DFT results

Calculations on TaPtSi (space group Pnma) with WC (remark: doubtful: it includes the strain energy of another functional's geometry) yield a heat of formation of -0.73 eV per atom. Calculations on TaNbCN (space group R3̄m) (+3.6% [0001] uniaxial strain) with DFT (r2SCAN) yield a mean atomic volume of 11.2 Å³/atom. Calculations on Mg₄CuGa (space group I422) (ε_biax = +1.6% in the (110) plane) with DFT-PBEsol (remark: doubtful) yield an E(ε) − E(0) of 2.772 meV per atom. Calculations on Nb₈Mo (space group I4/mmm) with HSE12s yield a mean density of states in a window of roughly ±0.2 eV centred on EF of 1.070 states/eV per atom. With hybrid DFT (HSE06), we obtain for GaAl₄As₄Sb (space group Imm2) (ε_biax = -1.5% in the (001) plane) a computed Eg (direct) of 1.665 eV, an E(ε) − E(0) of 4.005 meV per atom and an average of the two in-plane principal stresses (tension taken as positive) of -1.669 GPa. With r2SCAN+rVV10, we obtain for C₉H₆CrO₃ (space group P2₁/m) (at 3 gigapascals) an effective mass of electrons of 2.03 m₀. Calculations on ScTiCu (space group Cmmm) with DFT-PBEsol yield a heat of formation of -0.04 eV per atom. With r2SCAN0, we obtain for CsRbPtH4 (space group I-4m2) (+1% uniaxial strain along [100]) a computed Eg (direct) of 4.599 eV. Calculations on Ba₃Si₂Ge₂ (space group Immm) with DFT (LDA) yield a computed band gap Eg of 0.00 eV. Calculations on NbSn2PtSe8 (space group P2/m) with vdW-DF2 yield a mean density of states in a window of roughly ±0.4 eV centred on EF of 0.362 states/eV per atom. Calculations on EuSnSeTe (space group I-4m2) with DFT-PBEsol yield a magnetic moment of 1.73 μB per atom. Calculations on Fe₈Ag (space group I4/mmm) (-3.6% (001) biaxial strain, out-of-plane dimension fixed) with DFT-PBEsol yield a computed band gap Eg of 0.00 eV. With DFT-PBEsol, we obtain for Hf₂NiSi₂ (space group C2/m) (ε_biax = +2.4% in the (001) plane) a mean atomic volume of 15.7 Å³/atom. With BLYP+D3, we obtain for NaLiZnS₂ (space group P3m1) (ε_biax = +1.5% in the (0001) plane) a reciprocal of the direction-averaged inverse hole effective mass of 0.779 m₀, an E(ε) − E(0) of 2.943 meV per atom and an average of the two in-plane principal stresses (tension taken as positive) of 1.556 GPa. Calculations on HfTiGe₂O₈ (space group I4̄) (+1.6% (001) biaxial strain, out-of-plane dimension fixed) with DFT (r2SCAN) yield a mean nearest-neighbour (NN) spacing of 1.841 Å, a smallest first-neighbour distance of hafnium of 2.112 Å and a distance from hafnium to the furthest atom in its first coordination sphere of 2.271 Å. Calculations on CrPt₅ (space group Pm) (constrained to the CrAu₅ lattice) with HSEsol yield a mean density of states in a window of roughly ±0.4 eV centred on EF of 0.722 states/eV per atom, a spin polarisation near the Fermi level of -19.35 % and a maximum site-projected spin moment of 3.493 Bohr magnetons. With DFT (r2SCAN), we obtain for SnNi5 (space group P-62m) (remark: doubtful) a C44 of 60.41 GPa, an isotropic Poisson ratio (VRH) of 0.340, a vL (polycrystal) of 5.393 km s⁻¹, a vt (polycrystal) of 2.653 km s⁻¹ and a θD from the mean sound velocity of 388.6 K. Calculations on Nb₄W₅Co (space group P4/mmm) with DFT (r2SCAN) yield a mean atomic volume of 16.2 Å³/atom. Calculations on Sr₂LuFeO₆ (space group Fm3̄m) with DFT (r2SCAN) (remark: not the ground state) yield a maximum site-projected spin moment of 2.567 Bohr magnetons. With DFT-PBEsol, we obtain for PdFe₄Co₄Ni (space group P4mm) a mass density of 9.163 g/cm³, a mean nearest-neighbour (NN) spacing of 2.417 Å, a unit-cell parameter a of 2.810 Å, a cell length c of 14.33 Å and a mean bond length between the Pd site and its 12 nearest neighbours of 2.673 Å. With r2SCAN0, we obtain for guanajuatite (Bi₂Se₃) ([010] axis strained by +1.5%, remaining dimensions unchanged) a computed band gap Eg of 2.33 eV. Measurements on unstrained Bi2Se3 (tetradymite, R-3m) find a band gap of 0.27 eV (298 K). Calculations on CdHgZn₂Te₄ (space group Pm) with DFT (r2SCAN) yield a heat of formation of -0.44 eV per atom. Calculations on SrCaIrGaO6 (space group Cm) (-1% uniaxial strain along [001]) with DFT-PBEsol yield a maximum site-projected spin moment of 0.887 Bohr magnetons, an E(ε) − E(0) of 0.813 meV per atom and a stress along the uniaxial loading direction (positive for tension) of -2.068 GPa. With DFT-PBEsol, we obtain for Pd8Zn2Bi (space group C2/m) a mean atomic volume of 15.1 Å³/atom. Calculations on IrAsTe (space group Pca2₁) (-2.25% [010] uniaxial strain) with DFT-PBEsol yield a mean atomic volume of 19.3 Å³/atom. With DSH, we obtain for C₆H₃Cl₃ (space group C2/c) (-2.4% (001) biaxial strain, out-of-plane dimension fixed) a computed Eg (direct) of 6.514 eV. With DFT-PBEsol, we obtain for BaCrSe₃ (space group Pm3̄m) (constrained to the BaMoSe₃ lattice) a compression modulus of 52 GPa. With revTPSS, we obtain for Co₇Cu (space group Fm3̄m) a magnetic moment of 1.52 μB per atom. Calculations on Sb (space group Im3̄m) (at 1 gigapascals) with r2SCAN+SOC yield a mean atomic volume of 26.5 Å³/atom. When Sb (R-3m) at ambient pressure is measured, the volume is 29.99 Å³/atom (78 K, diffraction). With PET-OMAD-S (machine-learned potential), we obtain for PbGe₂Si₅ (space group Pmm2) a min. optical phonon freq. at Γ (imag. as negative) of 46.68 cm^-1. With PET-OMAD-S (machine-learned potential), we obtain for ordered Sc₀.₇₅Al₀.₂₅N (space group P2/m) a heat of formation of -1.84 eV per atom. With hybrid DFT (HSE06), we obtain for HfPdAu6 (space group C2/m) (C2/m order with 50% unlike pairs) a mean density of states in a window of roughly ±0.4 eV centred on EF of 0.334 states/eV per atom.